Benchmark for OsB2 (P63/mmc)

Lattice constant a. In the lab it is 2.916 Å (powder X-ray diffraction). Calculations give 2.921 Å with GGA-PBEsol and 2.93 Å with r²SCAN.

Lattice constant c. In the lab it is 7.376 Å (powder X-ray diffraction). Calculations give 7.292 Å with r²SCAN and 7.301 Å with GGA-PBEsol.